Calculated properties

* BiAsSTe2 [R3m]: LDA volume 26.5 Å³/atom
* Ba2HfZrO6 [Fm-3m, cubic], at a pressure of 3 GPa: r²SCAN volume 14.4 Å³/atom
* Y2O2Te [I4/mmm, tetragonal]: GGA-PBEsol volume 18.6 Å³/atom
* Cu2ZnSnS3Se [P1, triclinic], +1.2% axial strain in the [010] direction: PET-MAD-S 1.6 (machine-learned potential) volume 20.7 Å³/atom
* EuSrO2 [P4/mmm, tetragonal]: GGA-PBE volume 16.9 Å³/atom
* Cs2Ag4Cl4IBr [Pm, monoclinic], -1.6% axial strain in the [001] direction: GGA-PBEsol volume 30.8 Å³/atom
* ZnRh2O4 spinel: GGA-PBEsol volume 11.0 Å³/atom; vs observed: volume 11.12 Å³/atom (diffraction)
* Hg6S2Se3Te [P3m1, trigonal], -1% biaxial strain parallel to (0001): r²SCAN volume 29.0 Å³/atom
* CuIn [P4/mmm, tetragonal]: GGA-PBE volume 17.8 Å³/atom
* CdSbAlS4 [I-4, tetragonal], at a pressure of 4.5 GPa: GGA-PBEsol volume 21.6 Å³/atom
* Ti2TaVSi4 [Pmmm, orthorhombic]: GGA-PBEsol volume 14.1 Å³/atom
* wurtzite InAs: GFN1-xTB (tight binding) volume 28.1 Å³/atom; vs observed: InAs (F-43m): volume 27.79 Å³/atom (diffraction)
* K6TiMnO7 [Pc]: PBE+U volume 19.6 Å³/atom
* InRu [Pm-3m]: GGA-PBEsol volume 16.2 Å³/atom
* Cu3Au-type TiZn3: GGA-PBEsol volume 14.3 Å³/atom; vs observed: volume 15.20 Å³/atom (diffraction)
* CdGaS2Cl [P2/m, monoclinic]: GGA-PBE volume 24.1 Å³/atom
* WMo7 [P2/m, monoclinic]: GGA-PBE volume 15.8 Å³/atom
* K2NiF4-type Sr2MoO4: optB88-vdW volume 14.4 Å³/atom
* GaAlAs2 [Pmc2_1, orthorhombic]: LDA volume 22.2 Å³/atom
* AgZn3 [P-6m2], +3.6% biaxial strain in the (0001) plane: r²SCAN volume 15.7 Å³/atom
* Sr4MnRe2O12 [R3m, rhombohedral]: PBE+U volume 14.0 Å³/atom
* Sr2ZrSnO6 [I4/m, tetragonal], +0.75% biaxial strain parallel to (001): r²SCAN volume 13.8 Å³/atom
* L11 PtPd [R-3m]: PET-OMat-S (machine-learned potential) volume 15.4 Å³/atom
* InAlAsSb [R3m, rhombohedral]: PET-OMAD-S (machine-learned potential) volume 28.6 Å³/atom
* WMo2ReS8 [Pmm2], +1.5% uniaxial strain along [001]: GFN1-xTB (tight binding) (remark: doubtful: it relaxed to a cell whose proportions differ from the given one's by over 8%) volume 17.6 Å³/atom
* Pb3GeSn2 [Imm2, orthorhombic]: GGA-PBE volume 37.9 Å³/atom
* HfSiO4 [P-421m], at 2.5 GPa: r2SCAN+rVV10 volume 9.8 Å³/atom; vs observed: HfSiO4 (I41/amd) at ambient pressure: volume 10.73 Å³/atom (diffraction)
* NiWF6 [R-3, rhombohedral]: PW91 (remark: doubtful) volume 13.6 Å³/atom
* MgCl2 [Pnnm]: vdW-DF-C09 volume 21.4 Å³/atom; vs observed: MgCl2 (P-3m1): volume 22.68 Å³/atom (diffraction)
* LaNbO4 [I41/a]: GGA-PBE volume 14.4 Å³/atom; vs observed: LaNbO4 (C2/c): volume 13.85 Å³/atom (diffraction)
* WSiC2 [R3m, rhombohedral]: PET-OMAD-S (machine-learned potential) volume 11.5 Å³/atom
* ScGaN2 [P4/mmm, tetragonal], at a pressure of 12 GPa: GGA-PBEsol volume 10.0 Å³/atom